Relaxed structures from a DFT study of interstitial Co in AlN (P63mc)

They can include metastable forms and reference structures, such as a clean host or a free molecule. Learned potentials proposed many of the starting structures, and made any amorphous part.

A periodic cell (Al32CoN32, charge +1, net moment 2 μB), relaxed in HSE06 with forces of up to 0.26 eV/Å left:
65
Lattice="7.7677 2.6908 -4.9791 -1.5535 8.0724 -4.9791 7.7677 2.6908 4.9791" pbc="T T T"
Co 6.213 10.761 -9.023
N 7.796 9.848 -8.071
N 4.626 9.852 -8.071
Al 6.209 8.913 -7.425
N 4.687 6.27 -5.575
N 7.768 6.372 -5.621
N 3.105 8.963 -5.568
N 6.205 8.982 -5.553
N 9.316 8.969 -5.577
N 10.793 11.608 -5.622
Al 7.766 4.647 -5.086
Al 12.285 12.474 -5.087
Al 4.663 4.481 -4.974
Al 3.145 7.167 -4.992
Al 6.205 7.196 -4.969
Al 9.337 7.191 -4.99
Al 10.866 9.84 -4.99
Al 4.648 9.87 -4.971
Al 7.768 9.863 -4.973
N 1.564 4.486 -3.102
N 4.643 4.492 -3.079
N 7.761 4.517 -3.091
N 10.877 4.49 -3.093
N 3.109 7.161 -3.101
N 6.218 7.181 -3.074
N 9.325 7.162 -3.097
N 12.43 7.172 -3.076
N 4.654 9.862 -3.066
N 7.775 9.86 -3.067
N 10.887 9.865 -3.097
N 13.975 9.858 -3.092
Al 3.1 3.581 -2.494
Al 1.568 6.267 -2.495
Al 4.661 6.283 -2.493
Al 7.772 6.291 -2.487
Al 10.881 6.275 -2.496
Al 3.089 8.948 -2.536
Al 6.215 8.972 -2.495
Al 9.35 8.95 -2.537
Al 12.432 8.961 -2.495
Al 10.864 11.647 -2.487
Al 6.158 3.617 -2.443
Al 9.366 3.616 -2.446
N 1.541 0.886 -0.578
N 3.106 3.583 -0.597
N 6.204 3.591 -0.571
N 9.303 3.585 -0.574
N 4.662 6.278 -0.595
N 7.77 6.28 -0.588
N 10.895 6.256 -0.596
N 13.996 6.268 -0.575
N 9.41 8.916 -0.645
N 6.216 8.982 -0.576
Al 7.914 9.78 -0.107
Al 3.106 1.794 -0.004
Al 4.647 4.489 0.007
Al 7.757 4.489 0.009
Al 10.851 4.477 0.008
Al 9.347 7.143 -0.014
Al 6.211 7.172 -0.004
N 7.764 4.489 1.914
N 10.869 4.475 1.903
Al 7.774 6.301 2.444
Al 6.212 3.586 2.485
Al 9.317 3.583 2.483

A periodic cell (Al32CoN32, net moment 1 μB), relaxed in HSE06 with forces of up to 0.20 eV/Å left:
65
Lattice="7.7677 2.6908 -4.9791 -1.5535 8.0724 -4.9791 7.7677 2.6908 4.9791" pbc="T T T"
Co 6.307 10.707 -8.501
N 7.889 9.8 -8.087
N 4.573 9.854 -8.051
Al 6.198 8.862 -7.369
N 4.66 6.284 -5.57
N 7.767 6.293 -5.59
N 3.097 8.965 -5.559
N 9.335 8.962 -5.564
N 10.862 11.654 -5.59
N 6.214 8.951 -5.517
Al 7.741 4.499 -5.023
Al 3.113 7.174 -4.978
Al 6.215 7.152 -4.957
Al 9.32 7.168 -4.98
Al 4.647 9.866 -4.979
Al 7.781 9.859 -4.978
Al 10.88 9.872 -4.98
Al 12.402 12.574 -5.023
N 1.566 4.468 -3.082
N 4.632 4.502 -3.082
N 10.898 4.509 -3.08
N 7.737 4.565 -3.071
N 3.129 7.174 -3.082
N 6.214 7.186 -3.075
N 9.316 7.176 -3.086
N 12.406 7.189 -3.088
N 13.972 9.835 -3.08
N 4.655 9.876 -3.089
N 7.771 9.865 -3.082
N 10.872 9.872 -3.086
Al 3.102 3.574 -2.486
Al 1.601 6.252 -2.484
Al 4.671 6.29 -2.486
Al 7.762 6.304 -2.479
Al 10.871 6.294 -2.488
Al 3.115 8.966 -2.503
Al 6.207 8.977 -2.512
Al 9.332 8.963 -2.518
Al 12.413 8.965 -2.488
Al 10.849 11.653 -2.48
Al 6.14 3.631 -2.429
Al 9.406 3.654 -2.392
N 1.562 0.905 -0.624
N 3.106 3.586 -0.591
N 6.196 3.598 -0.557
N 4.662 6.282 -0.59
N 7.767 6.29 -0.58
N 10.871 6.277 -0.591
N 13.936 6.305 -0.646
N 9.362 8.946 -0.63
N 6.212 8.96 -0.623
N 9.337 3.598 -0.539
Al 7.824 9.835 -0.085
Al 3.096 1.795 -0.003
Al 4.637 4.499 0.009
Al 7.762 4.497 -0.001
Al 10.895 4.496 0.021
Al 6.209 7.186 -0.003
Al 9.326 7.172 0.002
Al 12.416 7.183 -0.007
N 7.757 4.486 1.889
N 10.865 4.481 1.904
Al 6.193 3.6 2.458
Al 9.311 3.591 2.467
Al 7.775 6.274 2.476

A periodic cell (Al32CoN32, charge -1), relaxed in HSE06 with forces of up to 0.15 eV/Å left:
65
Lattice="7.7677 2.6908 -4.9791 -1.5535 8.0724 -4.9791 7.7677 2.6908 4.9791" pbc="T T T"
Co 6.228 10.746 -8.37
N 4.547 9.821 -8.019
N 7.889 9.808 -8.016
Al 6.221 8.858 -7.403
N 4.648 6.283 -5.573
N 7.772 6.265 -5.585
N 3.095 8.961 -5.558
N 9.347 8.955 -5.563
N 10.888 11.664 -5.585
N 6.22 8.934 -5.529
Al 7.765 4.44 -4.978
Al 6.219 7.138 -4.969
Al -0.033 7.194 -4.978
Al 3.093 7.176 -4.974
Al 9.316 7.164 -4.978
Al 4.655 9.86 -5.006
Al 7.784 9.857 -5.008
Al 10.883 9.878 -4.978
Al 12.466 12.581 -4.979
N 1.568 4.463 -3.079
N 4.622 4.509 -3.091
N 10.914 4.515 -3.09
N 3.136 7.175 -3.08
N 6.214 7.183 -3.09
N 9.32 7.195 -3.082
N 12.403 7.191 -3.088
N 13.977 9.817 -3.09
N 4.66 9.876 -3.113
N 7.768 9.867 -3.111
N 10.858 9.859 -3.082
N 7.76 4.602 -3.042
Al 3.104 3.57 -2.491
Al 1.599 6.254 -2.48
Al 4.675 6.292 -2.491
Al 7.768 6.315 -2.479
Al 10.866 6.296 -2.49
Al 3.129 8.972 -2.499
Al 6.211 8.975 -2.536
Al 9.309 8.977 -2.495
Al 12.409 8.969 -2.49
Al 10.842 11.643 -2.478
Al 6.128 3.638 -2.429
Al 9.418 3.637 -2.425
N 1.586 0.916 -0.666
N 13.938 6.304 -0.667
N 6.214 8.93 -0.669
N 3.108 3.587 -0.593
N 6.188 3.604 -0.55
N 9.354 3.601 -0.55
N 4.662 6.279 -0.593
N 7.77 6.293 -0.58
N 10.865 6.288 -0.593
N 9.315 8.973 -0.6
Al 3.099 1.792 -0.013
Al 4.636 4.499 0.012
Al 7.771 4.493 -0.026
Al 10.909 4.499 0.01
Al 6.213 7.184 -0.014
Al 9.315 7.188 0.005
Al 12.424 7.178 -0.018
N 7.76 4.481 1.867
N 10.866 4.482 1.89
Al 6.199 3.597 2.444
Al 9.315 3.589 2.445
Al 7.779 6.258 2.481

A periodic cell (Al32CoN32, charge -2, net moment 1 μB), relaxed in HSE06 with forces of up to 0.16 eV/Å left:
65
Lattice="7.7677 2.6908 -4.9791 -1.5535 8.0724 -4.9791 7.7677 2.6908 4.9791" pbc="T T T"
Co 6.439 10.636 -8.366
N 4.596 9.84 -7.975
Al 3.09 8.97 -7.436
Al 6.212 8.822 -7.313
N 7.851 9.821 -7.273
N 4.615 6.272 -5.552
N 7.776 6.24 -5.548
N 9.456 8.893 -5.45
N 3.073 8.96 -5.542
N 10.913 11.675 -5.548
N 6.128 8.88 -5.436
Al 7.795 9.853 -5.226
Al 7.793 4.348 -4.961
Al 4.649 4.493 -4.968
Al 6.205 7.094 -4.952
Al 3.058 7.179 -4.96
Al 4.62 9.862 -4.985
Al 12.561 12.606 -4.96
Al 9.327 7.131 -4.927
Al 10.917 9.886 -4.927
N 7.768 9.868 -3.2
N 1.564 4.477 -3.057
N 4.641 4.498 -3.061
N 10.926 4.524 -3.066
N 6.213 7.128 -3.097
N 3.122 7.173 -3.057
N 12.395 7.196 -3.087
N 13.975 9.806 -3.065
N 4.63 9.896 -3.113
N 7.76 4.556 -2.995
N 9.315 7.176 -3.035
N 10.873 9.875 -3.035
Al 6.205 8.96 -2.662
Al 0.012 3.56 -2.46
Al 3.109 3.572 -2.464
Al 4.676 6.288 -2.465
Al 7.761 6.296 -2.457
Al 10.873 6.304 -2.464
Al 3.138 8.976 -2.46
Al 9.284 8.993 -2.519
Al 12.407 8.961 -2.464
Al 6.18 3.609 -2.437
Al 1.631 6.236 -2.363
Al 9.449 3.667 -2.333
N 1.606 0.99 -0.821
N 6.16 8.88 -0.822
N 13.908 6.323 -0.661
N 3.119 3.574 -0.569
N 6.195 3.601 -0.555
N 4.681 6.278 -0.569
N 7.76 6.315 -0.564
N 10.859 6.324 -0.573
N 9.256 9.008 -0.583
N 9.357 3.71 -0.456
Al 7.599 9.964 -0.164
Al 3.075 1.774 -0.01
Al 4.642 4.497 0.015
Al 7.752 4.525 -0.005
Al 10.942 4.537 0.027
Al 6.217 7.216 -0.009
Al 9.295 7.219 0.02
N 7.729 4.499 1.866
N 10.917 4.512 1.882
Al 9.326 3.603 2.317
Al 6.188 3.604 2.461

A periodic cell (Al32CoN32, charge -3), relaxed in HSE06:
65
Lattice="7.7677 2.6908 -4.9791 -1.5535 8.0724 -4.9791 7.7677 2.6908 4.9791" pbc="T T T"
Co 6.288 10.727 -8.42
Al 3.065 8.955 -7.364
N 4.633 9.828 -7.442
Al 6.227 8.847 -7.28
N 7.829 9.833 -7.282
N 7.781 6.165 -5.538
N 4.608 6.275 -5.549
N 2.997 8.909 -5.483
N 9.48 8.88 -5.455
N 10.982 11.709 -5.538
N 6.209 8.834 -5.38
Al 4.611 9.834 -5.162
Al 7.831 9.831 -5.198
Al 7.769 4.222 -5.108
Al 12.658 12.691 -5.103
Al 6.222 7.049 -4.953
Al 9.313 7.111 -4.927
Al 3.045 7.162 -4.926
Al 10.928 9.908 -4.927
N 7.803 9.847 -3.224
N 4.631 9.866 -3.217
N 4.646 4.495 -3.075
N 6.217 7.077 -3.109
N 12.335 7.231 -3.109
N 1.563 4.483 -3.03
N 10.906 4.516 -3.046
N 3.115 7.171 -3.03
N 9.302 7.176 -3.035
N 13.971 9.827 -3.046
N 10.866 9.886 -3.035
Al 6.212 8.948 -2.778
Al 3.113 3.576 -2.462
N 7.789 4.53 -2.451
Al 4.675 6.282 -2.463
Al 10.859 6.303 -2.46
Al 3.164 8.997 -2.49
Al 9.283 8.993 -2.493
Al 12.401 8.974 -2.46
Al 1.619 6.243 -2.355
Al 7.76 6.325 -2.384
Al 6.15 3.626 -2.342
Al 9.437 3.642 -2.299
N 1.625 0.961 -0.938
N 13.863 6.348 -0.884
N 6.194 8.879 -0.936
N 3.098 3.56 -0.571
N 4.682 6.302 -0.572
N 10.853 6.329 -0.569
N 9.245 9.015 -0.552
N 7.766 6.409 -0.503
N 6.13 3.636 -0.447
N 9.439 3.662 -0.399
Al 7.772 4.546 -0.187
Al 7.558 9.989 -0.18
Al 3.026 1.751 -0.003
Al 4.596 4.523 0.022
Al 10.99 4.544 0.026
Al 12.442 7.169 -0.03
Al 6.212 7.269 -0.002
Al 9.304 7.239 0.053
N 7.754 4.514 1.761
N 10.963 4.535 1.87
Al 6.181 3.608 2.248
Al 9.341 3.603 2.198
Al 7.773 6.219 2.488

A periodic cell (Al32CoN32, charge +2, net moment 1 μB), relaxed in HSE06:
65
Lattice="7.7677 2.6908 -4.9791 -1.5535 8.0724 -4.9791 7.7677 2.6908 4.9791" pbc="T T T"
N 4.706 9.895 -8.096
N 7.704 9.898 -8.103
Al 3.114 8.968 -7.457
Al 6.206 8.905 -7.395
N 4.706 6.254 -5.55
N 7.77 6.405 -5.605
N 3.112 8.965 -5.559
N 9.298 8.984 -5.576
N 10.776 11.597 -5.599
N 6.197 8.991 -5.528
Al 12.277 12.418 -5.095
Al 7.777 4.716 -5.045
Al 3.162 7.161 -4.979
Al 9.341 7.21 -4.972
Al 10.859 9.831 -4.975
Al 4.675 4.471 -4.931
Al 6.203 7.208 -4.945
Al 4.646 9.877 -4.936
Al 7.761 9.871 -4.943
Co 7.769 2.703 -4.183
N 1.558 4.501 -3.085
N 7.764 4.507 -3.078
N 10.872 4.488 -3.07
N 3.093 7.166 -3.089
N 6.214 7.173 -3.054
N 9.335 7.164 -3.078
N 10.903 9.875 -3.08
N 13.977 9.862 -3.074
N 4.647 4.488 -3.047
N 12.449 7.161 -3.034
N 4.652 9.859 -3.026
N 7.782 9.857 -3.033
Al 3.097 3.591 -2.464
Al 1.547 6.283 -2.494
Al 4.65 6.281 -2.47
Al 7.775 6.303 -2.46
Al 10.891 6.274 -2.469
Al 3.078 8.946 -2.516
Al 6.218 8.96 -2.488
Al 9.367 8.951 -2.521
Al 12.442 8.954 -2.471
Al 6.168 3.638 -2.413
Al 9.357 3.639 -2.417
N 3.097 3.577 -0.567
N 10.917 6.244 -0.568
N 4.654 6.27 -0.573
N 7.78 6.277 -0.565
N 9.433 8.903 -0.63
N 6.219 8.966 -0.57
N 1.493 0.854 -0.508
N 6.207 3.591 -0.545
N 9.298 3.588 -0.549
N 14.067 6.232 -0.49
Al 7.929 9.728 -0.127
Al 3.107 1.789 0.027
Al 4.649 4.481 0.038
Al 7.756 4.49 0.042
Al 10.844 4.472 0.041
Al 9.366 7.132 0.005
Al 6.21 7.153 0.016
N 10.872 4.476 1.945
N 7.773 4.493 1.952
Al 6.235 3.578 2.518
Al 9.313 3.576 2.513
Al 7.775 6.311 2.46

A periodic cell (Al32CoN32, charge +2, net moment 3 μB), relaxed in HSE06:
65
Lattice="7.7677 2.6908 -4.9791 -1.5535 8.0724 -4.9791 7.7677 2.6908 4.9791" pbc="T T T"
Co 6.217 10.76 -9.052
N 4.675 9.88 -8.066
N 7.751 9.876 -8.066
Al 6.212 8.883 -7.379
Al 3.105 8.958 -7.449
N 4.701 6.266 -5.553
N 7.769 6.391 -5.602
N 3.111 8.964 -5.553
N 9.306 8.976 -5.564
N 10.777 11.602 -5.602
N 6.202 8.984 -5.52
Al 7.769 4.676 -5.109
Al 12.261 12.459 -5.105
Al 4.666 4.482 -4.951
Al 3.16 7.162 -4.977
Al 9.341 7.2 -4.971
Al 10.861 9.836 -4.972
Al 6.205 7.201 -4.938
Al 4.648 9.872 -4.936
Al 7.766 9.866 -4.941
N 1.556 4.494 -3.087
N 4.643 4.494 -3.059
N 7.763 4.463 -3.093
N 10.88 4.49 -3.077
N 3.099 7.165 -3.088
N 9.329 7.153 -3.079
N 10.898 9.871 -3.079
N 13.978 9.855 -3.076
N 6.216 7.171 -3.044
N 12.433 7.17 -3.049
N 4.656 9.857 -3.029
N 7.784 9.855 -3.034
Al 3.095 3.593 -2.471
Al 1.562 6.272 -2.481
Al 4.649 6.284 -2.47
Al 7.775 6.289 -2.469
Al 10.889 6.274 -2.473
Al 3.085 8.946 -2.521
Al 9.364 8.945 -2.524
Al 6.222 8.968 -2.481
Al 12.437 8.956 -2.473
Al 6.132 3.631 -2.393
Al 9.394 3.631 -2.397
N 3.102 3.585 -0.576
N 10.906 6.249 -0.573
N 4.659 6.283 -0.575
N 7.774 6.274 -0.574
N 9.43 8.904 -0.631
N 1.528 0.875 -0.548
N 6.203 3.594 -0.535
N 9.301 3.59 -0.539
N 14.02 6.255 -0.543
N 6.22 9.005 -0.544
Al 7.946 9.765 -0.128
Al 3.111 1.799 0.014
Al 4.644 4.493 0.035
Al 7.755 4.49 0.047
Al 10.848 4.479 0.041
Al 9.358 7.134 0.003
Al 6.211 7.166 0.016
N 10.881 4.483 1.934
N 7.772 4.488 1.953
Al 6.214 3.584 2.501
Al 9.329 3.58 2.499
Al 7.775 6.306 2.459

A periodic cell (Al32CoN32, charge +3), relaxed in DD-RSH-CAM with forces of up to 0.11 eV/Å left:
65
Lattice="7.7677 2.6908 -4.9791 -1.5535 8.0724 -4.9791 7.7677 2.6908 4.9791" pbc="T T T"
N 7.628 9.911 -8.116
N 4.594 9.857 -8.041
Al 6.138 8.955 -7.479
N 9.407 8.883 -5.653
N 7.764 6.244 -5.566
N 6.225 8.944 -5.591
N 10.871 11.626 -5.565
N 4.662 6.257 -5.513
N 3.096 8.93 -5.525
Al 7.739 4.46 -4.963
Al 3.092 7.127 -4.972
Al 6.241 7.169 -5.015
Al 4.669 9.825 -4.96
Al 7.757 9.837 -4.991
Al 12.404 12.541 -4.963
Al 9.258 7.104 -4.903
Al 10.874 9.902 -4.904
N 7.711 4.493 -3.061
N 10.864 4.455 -3.082
N 6.33 7.212 -3.121
N 4.657 9.821 -3.065
N 7.791 9.816 -3.097
N 13.97 9.837 -3.082
N 1.633 4.509 -2.986
N 4.553 4.511 -2.98
N 3.095 7.041 -2.986
N 9.349 7.139 -3.044
N 12.434 7.136 -3.04
N 10.89 9.807 -3.044
Al 3.099 3.311 -2.619
Al 1.325 6.375 -2.619
Al 4.865 6.37 -2.618
Al 9.264 3.607 -2.5
Al 7.806 6.259 -2.452
Al 3.105 8.946 -2.462
Al 9.326 8.931 -2.457
Al 6.231 8.972 -2.492
Al 10.879 11.583 -2.452
Al 6.2 3.559 -2.438
Al 10.889 6.239 -2.448
Al 12.438 8.922 -2.447
Co 3.098 5.351 -1.761
N 3.106 3.657 -0.674
N 4.569 6.191 -0.673
N 1.537 0.895 -0.599
N 6.222 3.547 -0.558
N 9.317 3.537 -0.612
N 6.176 8.93 -0.599
N 10.862 6.234 -0.534
N 7.764 6.253 -0.545
N 13.954 6.259 -0.548
N 9.295 8.948 -0.544
Al 3.093 1.752 0.005
Al 7.776 4.444 0.02
Al 10.862 4.411 -0.037
Al 6.212 7.155 0.005
Al 9.324 7.159 0.007
Al 12.403 7.153 0.008
Al 7.71 9.864 -0.045
Al 4.723 4.412 0.082
N 10.87 4.312 1.858
N 7.774 4.456 1.914
Al 6.22 3.548 2.524
Al 9.296 3.518 2.487
Al 7.756 6.237 2.517

A periodic cell (Al32CoN32, charge +1, net moment 2 μB), relaxed in DD-RSH-CAM with forces of up to 0.10 eV/Å left:
65
Lattice="7.7677 2.6908 -4.9791 -1.5535 8.0724 -4.9791 7.7677 2.6908 4.9791" pbc="T T T"
Co 6.215 10.761 -9.093
N 7.794 9.848 -8.065
N 4.63 9.853 -8.063
Al 6.211 8.917 -7.427
N 4.69 6.271 -5.575
N 7.768 6.367 -5.618
N 3.105 8.959 -5.564
N 6.204 8.981 -5.554
N 9.318 8.969 -5.573
N 10.796 11.612 -5.617
Al 7.766 4.647 -5.085
Al 12.285 12.474 -5.085
Al 4.661 4.482 -4.976
Al 3.146 7.162 -4.99
Al 6.207 7.198 -4.969
Al 9.335 7.192 -4.988
Al 10.866 9.842 -4.988
Al 4.648 9.87 -4.971
Al 7.768 9.864 -4.975
N 1.562 4.485 -3.099
N 4.649 4.489 -3.079
N 7.761 4.514 -3.084
N 10.872 4.488 -3.09
N 3.109 7.164 -3.099
N 6.214 7.178 -3.075
N 9.326 7.162 -3.095
N 12.427 7.173 -3.076
N 4.653 9.861 -3.065
N 7.776 9.859 -3.069
N 10.886 9.865 -3.095
N 13.975 9.863 -3.091
Al 3.103 3.585 -2.492
Al 1.568 6.268 -2.493
Al 4.658 6.28 -2.493
Al 7.77 6.29 -2.484
Al 10.882 6.274 -2.495
Al 3.087 8.95 -2.534
Al 6.216 8.97 -2.497
Al 9.349 8.95 -2.534
Al 12.433 8.961 -2.495
Al 10.865 11.648 -2.484
Al 6.162 3.615 -2.444
Al 9.362 3.613 -2.447
N 1.544 0.887 -0.58
N 3.105 3.585 -0.594
N 6.204 3.591 -0.572
N 9.304 3.587 -0.575
N 4.66 6.278 -0.595
N 7.773 6.282 -0.585
N 10.893 6.253 -0.595
N 13.993 6.27 -0.579
N 9.406 8.918 -0.642
N 6.215 8.978 -0.582
Al 7.914 9.779 -0.106
Al 3.107 1.795 -0.003
Al 4.649 4.489 0.008
Al 7.756 4.49 0.008
Al 10.849 4.476 0.011
Al 9.35 7.145 -0.011
Al 6.211 7.172 -0.004
N 7.766 4.49 1.914
N 10.87 4.479 1.905
Al 7.772 6.302 2.445
Al 6.211 3.587 2.483
Al 9.319 3.582 2.483

A periodic cell (Al32CoN32, net moment 1 μB), relaxed in DD-RSH-CAM with forces of up to 0.18 eV/Å left:
65
Lattice="7.7677 2.6908 -4.9791 -1.5535 8.0724 -4.9791 7.7677 2.6908 4.9791" pbc="T T T"
Co 6.308 10.706 -8.508
N 7.894 9.797 -8.097
N 4.566 9.852 -8.053
Al 6.199 8.877 -7.37
N 4.662 6.282 -5.57
N 7.767 6.295 -5.591
N 3.097 8.965 -5.559
N 9.334 8.962 -5.567
N 10.86 11.653 -5.591
N 6.213 8.951 -5.518
Al 7.745 4.502 -5.022
Al 3.115 7.173 -4.979
Al 6.215 7.154 -4.957
Al 9.32 7.17 -4.981
Al 4.647 9.866 -4.978
Al 7.78 9.86 -4.979
Al 10.879 9.871 -4.981
Al 12.401 12.569 -5.023
N 1.567 4.467 -3.082
N 4.636 4.5 -3.078
N 10.889 4.505 -3.077
N 7.735 4.572 -3.073
N 3.131 7.173 -3.083
N 6.212 7.187 -3.075
N 9.317 7.176 -3.087
N 12.408 7.188 -3.085
N 13.972 9.845 -3.077
N 4.653 9.876 -3.088
N 7.77 9.865 -3.083
N 10.873 9.87 -3.087
Al 3.103 3.574 -2.485
Al 1.601 6.252 -2.488
Al 4.671 6.29 -2.485
Al 7.762 6.308 -2.48
Al 10.872 6.292 -2.488
Al 3.112 8.966 -2.503
Al 6.207 8.977 -2.51
Al 9.332 8.963 -2.52
Al 12.415 8.966 -2.488
Al 10.845 11.652 -2.481
Al 6.147 3.626 -2.429
Al 9.394 3.646 -2.393
N 1.563 0.905 -0.622
N 3.106 3.586 -0.59
N 6.196 3.599 -0.556
N 4.662 6.282 -0.589
N 7.767 6.29 -0.58
N 10.873 6.276 -0.591
N 13.941 6.303 -0.64
N 9.365 8.945 -0.633
N 6.213 8.959 -0.621
N 9.336 3.598 -0.54
Al 7.827 9.834 -0.09
Al 3.097 1.795 -0.001
Al 4.638 4.499 0.012
Al 7.761 4.497 0.001
Al 10.894 4.496 0.022
Al 6.209 7.185 -0.002
Al 9.328 7.171 0
Al 12.418 7.182 -0.005
N 7.756 4.487 1.891
N 10.863 4.482 1.904
Al 6.194 3.6 2.464
Al 9.311 3.591 2.468
Al 7.774 6.276 2.476

A periodic cell (Al32CoN32, charge -1), relaxed in DD-RSH-CAM:
65
Lattice="7.7677 2.6908 -4.9791 -1.5535 8.0724 -4.9791 7.7677 2.6908 4.9791" pbc="T T T"
Co 6.228 10.744 -8.356
N 4.545 9.819 -8.027
N 7.892 9.807 -8.025
Al 6.221 8.877 -7.404
N 4.648 6.283 -5.573
N 7.772 6.263 -5.584
N 3.097 8.962 -5.561
N 9.346 8.956 -5.566
N 10.89 11.665 -5.585
N 6.22 8.933 -5.53
Al 7.766 4.432 -4.979
Al 6.22 7.139 -4.969
Al 3.092 7.177 -4.976
Al 9.316 7.164 -4.98
Al 4.657 9.86 -5.005
Al 7.783 9.858 -5.006
Al 10.882 9.878 -4.98
Al 12.473 12.584 -4.98
N 1.568 4.462 -3.08
N 4.632 4.503 -3.086
N 10.904 4.509 -3.086
N 3.136 7.176 -3.081
N 6.213 7.182 -3.09
N 9.32 7.195 -3.082
N 12.403 7.191 -3.087
N 13.977 9.83 -3.086
N 4.659 9.875 -3.112
N 7.767 9.868 -3.11
N 10.859 9.859 -3.083
N 7.76 4.605 -3.048
Al 3.105 3.571 -2.492
Al 1.599 6.255 -2.484
Al 4.674 6.29 -2.492
Al 7.768 6.314 -2.482
Al 10.866 6.294 -2.49
Al 3.127 8.972 -2.499
Al 6.21 8.973 -2.534
Al 9.309 8.977 -2.496
Al 12.411 8.971 -2.49
Al 10.842 11.643 -2.481
Al 6.143 3.629 -2.43
Al 9.403 3.628 -2.426
N 1.59 0.919 -0.663
N 13.936 6.305 -0.663
N 6.214 8.924 -0.667
N 3.109 3.588 -0.593
N 6.188 3.604 -0.551
N 9.355 3.601 -0.551
N 4.662 6.277 -0.593
N 7.77 6.29 -0.582
N 10.865 6.288 -0.594
N 9.312 8.975 -0.6
Al 3.102 1.793 -0.012
Al 4.637 4.499 0.014
Al 7.771 4.492 -0.024
Al 10.908 4.498 0.011
Al 6.214 7.18 -0.013
Al 9.314 7.189 0.003
Al 12.423 7.179 -0.016
Al 7.727 9.889 -0.001
N 7.76 4.482 1.869
N 10.866 4.484 1.89
Al 6.199 3.597 2.448
Al 9.315 3.59 2.448
Al 7.777 6.259 2.481

A periodic cell (Al32CoN32, charge -2, net moment 1 μB), relaxed in DD-RSH-CAM with forces of up to 0.19 eV/Å left:
65
Lattice="7.7677 2.6908 -4.9791 -1.5535 8.0724 -4.9791 7.7677 2.6908 4.9791" pbc="T T T"
Co 6.396 10.66 -8.419
N 4.58 9.9 -7.943
Al 3.083 8.981 -7.428
Al 6.242 8.829 -7.323
N 7.845 9.824 -7.16
N 7.785 6.25 -5.549
N 4.622 6.263 -5.549
N 3.067 8.953 -5.539
N 10.91 11.663 -5.55
N 6.112 8.877 -5.437
N 9.484 8.877 -5.428
Al 7.805 9.847 -5.226
Al 7.846 4.372 -4.987
Al 4.661 4.486 -4.961
Al 6.203 7.093 -4.961
Al 3.058 7.172 -4.96
Al 4.609 9.86 -4.986
Al 12.567 12.549 -4.987
Al 9.338 7.125 -4.919
Al 10.928 9.88 -4.919
N 7.777 9.863 -3.212
N 1.555 4.484 -3.051
N 4.622 4.509 -3.054
N 10.921 4.522 -3.055
N 6.208 7.111 -3.117
N 3.11 7.177 -3.052
N 12.4 7.193 -3.063
N 13.974 9.81 -3.054
N 4.623 9.896 -3.119
N 7.7 4.539 -2.965
N 9.316 7.159 -3.03
N 10.888 9.882 -3.03
Al 6.203 8.95 -2.709
Al 0.01 3.559 -2.462
Al 3.098 3.577 -2.462
Al 4.667 6.295 -2.462
Al 10.879 6.298 -2.454
Al 3.139 8.978 -2.463
Al 9.291 8.989 -2.527
Al 12.414 8.958 -2.454
Al 6.123 3.642 -2.385
Al 7.748 6.296 -2.449
Al 9.457 3.636 -2.344
Al 1.623 6.241 -2.339
N 1.616 1.011 -0.891
N 6.148 8.861 -0.891
N 3.126 3.568 -0.562
N 4.689 6.275 -0.562
N 7.763 6.324 -0.56
N 10.871 6.323 -0.57
N 13.948 6.3 -0.623
N 9.267 9.002 -0.599
N 6.187 3.606 -0.533
N 9.351 3.726 -0.458
Al 7.595 9.968 -0.218
Al 3.066 1.759 -0.012
Al 4.64 4.499 0.04
Al 7.749 4.536 -0.006
Al 10.941 4.538 0.018
Al 6.225 7.231 -0.012
Al 9.302 7.223 0.02
N 7.725 4.505 1.861
N 10.929 4.525 1.861
Al 9.335 3.609 2.27
Al 6.201 3.597 2.476

A periodic cell (Al32CoN32, charge -3), relaxed in DD-RSH-CAM with forces of up to 0.17 eV/Å left:
65
Lattice="7.7677 2.6908 -4.9791 -1.5535 8.0724 -4.9791 7.7677 2.6908 4.9791" pbc="T T T"
Co 6.314 10.713 -8.4
Al 3.074 8.958 -7.366
N 4.647 9.827 -7.443
Al 6.229 8.841 -7.276
N 7.816 9.841 -7.257
N 7.777 6.168 -5.537
N 4.61 6.275 -5.55
N 2.997 8.91 -5.487
N 9.476 8.882 -5.454
N 10.977 11.71 -5.536
N 6.205 8.831 -5.379
Al 4.61 9.834 -5.161
Al 7.826 9.834 -5.193
Al 7.758 4.218 -5.108
Al 12.656 12.702 -5.103
Al 6.221 7.052 -4.947
Al 9.314 7.113 -4.93
Al 3.045 7.163 -4.929
Al 10.927 9.907 -4.929
N 7.802 9.848 -3.222
N 4.631 9.865 -3.219
N 4.651 4.492 -3.076
N 6.218 7.076 -3.103
N 12.335 7.231 -3.116
N 1.559 4.489 -3.031
N 10.908 4.518 -3.046
N 3.109 7.171 -3.031
N 9.301 7.173 -3.038
N 13.971 9.826 -3.047
N 10.868 9.888 -3.038
Al 6.212 8.949 -2.771
Al 3.111 3.58 -2.465
N 7.797 4.519 -2.45
Al 4.671 6.281 -2.466
Al 10.86 6.304 -2.462
Al 3.165 8.998 -2.489
Al 9.284 8.993 -2.498
Al 12.401 8.972 -2.462
Al 6.16 3.621 -2.351
Al 1.606 6.25 -2.351
Al 7.763 6.316 -2.385
Al 9.444 3.643 -2.295
N 1.615 0.962 -0.933
N 13.858 6.35 -0.896
N 6.188 8.886 -0.931
N 3.098 3.561 -0.575
N 4.681 6.301 -0.575
N 10.854 6.327 -0.57
N 9.253 9.011 -0.559
N 6.13 3.636 -0.456
N 7.765 6.408 -0.507
N 9.44 3.666 -0.397
Al 7.772 4.546 -0.186
Al 7.563 9.986 -0.179
Al 3.026 1.751 -0.007
Al 4.598 4.522 0.018
Al 10.988 4.544 0.033
Al 12.441 7.17 -0.035
Al 6.211 7.269 -0.007
Al 9.303 7.239 0.05
N 7.755 4.514 1.758
N 10.964 4.535 1.876
Al 6.181 3.609 2.244
Al 9.339 3.603 2.206
Al 7.772 6.217 2.489
